Simulation summary

InP (indium(III) phosphide), ε_biax = +1.5% in the (111) plane; DFT (PBE); calculated band gap: 0.4 eV [experimental value: unstrained InP (F-43m): band gap 1.41 eV (direct)]
cubic KTO, ε_biax = +1% in the (001) plane; DFT (r2SCAN); density: 6.863 g/cm^3; average nearest-neighbor distance: 2.170 Å; d_min(O–first shell): 1.991 Å; first-shell O bond distance (max.): 2.018 Å; out-of-plane strain ε⊥ for the (001) orientation: -0.355 % [experimental value: unstrained KTaO3 (cubic perovskite, Pm-3m): density 7.012 g/cm³]
Mg2Si (Fm-3m); SevenNet-l3i5 (machine-learned potential); lowest zone-centre optic mode frequency (negative when imaginary): 192.5 cm^-1
α-Zr2N2S, ε_biax = +2% in the (0001) plane; DFT (PBEsol); stiffness matrix element C13: 93.86 GPa; stiffness matrix element C33: 241.7 GPa; stiffness matrix element C44: 99.31 GPa; elastic strain energy: 11.79 meV per atom; ⟨σ∥⟩ (tension positive): 6.442 GPa; Poisson's ratio νH in the Hill approximation: 0.273
antifluorite Li2Te (Fm-3m), at 3 GPa; GW (G₀W₀@PBE); calculated minimum direct energy gap: 5.000 eV
BaMg2Sb2 (P-3m1); DFT (LDA); formation enthalpy: -0.8 eV atom⁻¹
K2Te (Fm-3m), +2% uniaxial strain along [001], other dimensions held; WC; me*: 0.29 m_e
WMoCSi (P3m1); DFT (PBE); formation enthalpy: -0.1 eV atom⁻¹
hexagonal close-packed zinc; DFT (r2SCAN); bulk resistivity at room temperature: 6 μΩ·cm [experimental value: resistivity 6 μΩ cm (approximate value)]
defect chalcopyrite zinc aluminum selenide; PET-OMAD-S (machine-learned potential); compression modulus: 41 GPa [experimental value: bulk modulus 43.7 GPa (defect chalcopyrite, second-order Birch-Murnaghan fit, high-pressure X-ray diffraction)]
4H-elemental silver, ε_biax = -4.5% in the (0001) plane; DFT (PBEsol); (ρλ)_ab: 7.822 10⁻¹⁶ Ω m²; ρ0 × λ (∥ c): 8.802 10⁻¹⁶ Ω m²; ⟨σ∥⟩ (tension positive): -15.01 GPa
ZnO (zinc(II) oxide); vdW-DF-cx; calculated band gap: 0.8 eV [experimental value: band gap 3.37 eV (wurtzite)]
cubic boron arsenide (F-43m, #216), [001] axis strained uniaxially by +1.6%; GW (G₀W₀@PBE); calculated minimum direct energy gap: 4.000 eV [experimental value: unstrained BAs (F-43m): smallest direct gap 4.12 eV (298 K, ellipsometry)]
ReB2 (rhenium diboride) (R-3m, #166); DFT (r2SCAN); mean atomic volume: 9 Å³/atom [experimental value: ReB2 (P63/mmc): volume 9.08 Å³/atom (diffraction)]
GaBP2 (P3m1, #156); DFT (PBEsol); stiffness matrix element C33: 310.4 GPa; stiffness matrix element C44: 66.23 GPa; Poisson's ratio νH in the Hill approximation: 0.206; Vickers hardness (empirical model): 12.32 GPa; longitudinal acoustic velocity (polycrystalline average): 7.617 km/s; S-wave velocity of the polycrystalline material: 4.634 km/s
Ta2VB6 (R-3m, #166); PET-OMAD-S (machine-learned potential); S-wave velocity of the polycrystalline material: 4.524 km/s; θD from the mean sound velocity: 722.9 K
NaCl (table salt), (001) in-plane biaxial strain of +1.5%, no out-of-plane cell relaxation; DFT (PBEsol); calculated band gap: 4.9 eV [experimental value: unstrained NaCl (cubic, Fm-3m): band gap 8.8 eV]
w-boron nitride, (10-10) in-plane biaxial strain of +2%, no out-of-plane cell relaxation; PET-OMat-S (machine-learned potential) (remark: without LO-TO splitting); highest Γ-point phonon frequency: 1082 cm^-1 [experimental value: unstrained BN (hexagonal, AA' stacking, P63/mmc): highest zone-centre phonon 1366 cm⁻¹ (Raman spectroscopy)]
KF (Fm-3m), +1% biaxial strain in the (001) plane; DFT (PBEsol); mean atomic volume: 19 Å³/atom [experimental value: unstrained KF (Fm-3m): volume 19.11 Å³/atom (diffraction)]
InGaAlN3 (P3m1, #156); RPBE; calculated band gap: 1.0 eV
MoCo2Al (P4/mmm); DFT (r2SCAN); mean atomic volume: 12 Å³/atom
AlBNP (P3m1), -1% uniaxial strain along [1-100]; hybrid DFT (HSE06); calculated minimum direct energy gap: 2.165 eV
TiWTaAl (F-43m); EAM (force field); G_VRH: 47.85 GPa; Young's modulus (Voigt–Reuss–Hill average): 130.2 GPa; stiffness matrix element C11: 189.7 GPa; stiffness matrix element C12: 138.5 GPa; stiffness matrix element C44: 72.66 GPa; Poisson's ratio νH in the Hill approximation: 0.360
NiCuAl2 (P4/mmm); revPBE (remark: without LO-TO splitting); highest Γ-point phonon frequency: 346 cm^-1